First-principles data

Within PBE, Zn5C2Te (P-62m) (biaxial ε_∥ = -3%, (0001) plane) (remark: without LO-TO splitting) is found to have a top optical phonon of 734 cm-1.
Within vdW-DF-cx, TlPb2 (P6/mmm) (remark: doubtful: differences from other cells or methods may come from unequal k-meshes, smearings or other settings; without LO-TO splitting) is found to have a top optical phonon of 85 cm-1.
Within GFN1-xTB (tight binding), diamond (carbon) (biaxial ε_∥ = +1%, (110) plane) (remark: without LO-TO splitting) is found to have a top optical phonon of 1310 cm-1. In the lab, unstrained C (diamond, Fd-3m) shows a highest zone-centre phonon of 1332 cm⁻¹ (single crystal, T2g, Raman).
alpha-lanthanum dicarbide was studied in PBEsol (remark: without LO-TO splitting), where its top optical phonon equals 1658 cm-1.
Within PET-OMat-S (machine-learned potential), LuInGa2O6 (P-3m1) (biaxial ε_∥ = -1%, (0001) plane) (remark: without LO-TO splitting) is found to have a top optical phonon of 656 cm-1.
Within rigid-ion Morse (force field), cubic barium titanate (biaxial ε_∥ = -1.5%, (001) plane) (remark: without LO-TO splitting) is found to have a top optical phonon of 662 cm-1. As measured, unstrained BaTiO3 (P4mm) has a highest zone-centre phonon of 515 cm⁻¹ (single crystal, Raman).
Within GFN1-xTB (tight binding), Ga5BP6 (Cm) (remark: without LO-TO splitting) is found to have a top optical phonon of 484 cm-1.
Within GFN1-xTB (tight binding), wurtzite indium arsenide (P63mc) (+2% [1-100] uniaxial strain) (remark: without LO-TO splitting) is found to have a top optical phonon of 230 cm-1. Experimentally, InAs (P63mc) has a highest zone-centre phonon of 217.2 cm⁻¹ (nanostructure, 78 K, Raman scattering).
AgAlGe (F-43m) was studied in LDA (remark: without LO-TO splitting), where its top optical phonon equals 230 cm-1.
PbSiC2 (P-4m2) was studied in LDA (remark: without LO-TO splitting), where its top optical phonon equals 699 cm-1.
Cu4BiAs3S4 (Pm) was studied in SevenNet-l3i5 (machine-learned potential) (remark: without LO-TO splitting), where its top optical phonon equals 312 cm-1.
Within PET-OMAD-S (machine-learned potential), Ti2WN3 (I4/mmm) (remark: without LO-TO splitting) is found to have a top optical phonon of 599 cm-1.
ordered TiSi0.5Ge0.5 (Pmmm) was studied in PBEsol (remark: without LO-TO splitting), where its top optical phonon equals 369 cm-1.
Hf2Zr4CB5 (P3m1) was studied in SevenNet-0 (machine-learned potential) (remark: without LO-TO splitting), where its top optical phonon equals 584 cm-1.
Within PET-MAD-S 1.6 (machine-learned potential), Ga3NPSb (P3m1) (remark: without LO-TO splitting) is found to have a top optical phonon of 618 cm-1.
Within MACE-MPA-0 (machine-learned potential), Fe8Co5Ni3 (P2/m) (remark: doubtful: it relaxed to a cell whose proportions differ from the given one's by over 8%; without LO-TO splitting) is found to have a top optical phonon of 252 cm-1.
Within PET-MAD-S 1.6 (machine-learned potential), C54 titanium disilicide (pressure: 3 GPa) (remark: without LO-TO splitting) is found to have a top optical phonon of 441 cm-1.
Within MACE-MPA-0 (machine-learned potential), HfVZr2S8 (C2/m) (remark: without LO-TO splitting) is found to have a top optical phonon of 317 cm-1.
Li2TaSbO6 (P4/m) was studied in PET-OMAD-S (machine-learned potential) (remark: without LO-TO splitting), where its top optical phonon equals 849 cm-1.
A free-standing 2D crystal of TaAsCl (uniaxial ε = +1.6% along the shortest lattice translation) was studied in PET-MAD-S 1.6 (machine-learned potential) (remark: without LO-TO splitting), where its top optical phonon equals 297 cm-1.
Within LDA, Ga3BP3Sb (Pmm2) (remark: without LO-TO splitting) is found to have a top optical phonon of 574 cm-1.
Within r²SCAN, In5GaAs6 (P-4m2) (pressure: 1 GPa) (remark: doubtful: the pseudopotential, basis or grid may have caused an error; without LO-TO splitting) is found to have a top optical phonon of 250 cm-1.
Within bond-order (force field), ordered Cd0.125Zn0.875Te (R3m) (remark: without LO-TO splitting) is found to have a top optical phonon of 238 cm-1.
Ge7Si (Pmm2) (-3% biaxial strain in the (100) plane) was studied in PBEsol (remark: without LO-TO splitting), where its top optical phonon equals 405 cm-1.